Simulation summary

Calculations on ordered CaMg0.5Zn1.5 (No. 166) with r2SCAN yield a ΔHf of -0.2 eV per atom.
Calculations on LaGaCO (R-3m) with SevenNet-l3i5+D3(BJ) (machine-learned potential) (remark: without LO-TO splitting) yield a highest Γ-point phonon frequency of 586 cm-1.
Calculations on LaInF6 (No. 225) ((001) in-plane biaxial strain of -1%) with DSH+SOC yield a calculated band gap of 12.2 eV.
With r2SCAN, we obtain for ZrRu2TaN4 (No. 10) a D_calc of 10.59 g/cm³, a mean NN distance of 2.172 Å, a length of lattice vector a of 4.875 Å, a b-axis lattice constant of 3.269 Å, a c of 5.655 Å and a lattice parameter β (conventional cell) of 112.7 deg.
With MACE-MPA-0 (machine-learned potential), we obtain for FeCo3B2 (No. 42) an average volume per atom of 9 Å^3/atom.
Calculations on V (Fd-3m) with r2SCAN yield a calculated band gap of 0.0 eV. In experiments on V (Im-3m), the band gap is 0 eV (a metal, no gap).
Calculations on Pb2BO3Br (No. 150) with DSH yield a calculated minimum vertical band gap of 5.343 eV. As measured, it has a band gap of 3.33 eV (UV absorption edge).
With r2SCAN, we obtain for LaNaOTe (P4/nmm) a static k value of 17.